Calculated properties

Calculations on MgOs [P4/nmm] with GGA-PBE yield a net spin moment of 0.00 Bohr magnetons per atom.
With r²SCAN, we obtain for Na2Ca2Ta3O10 [I4/mmm] a mean atomic volume of 13.0 Å³/atom. When Na2Ca2Ta3O10 (I4/mmm) is measured, the volume is 12.73 Å³/atom (diffraction).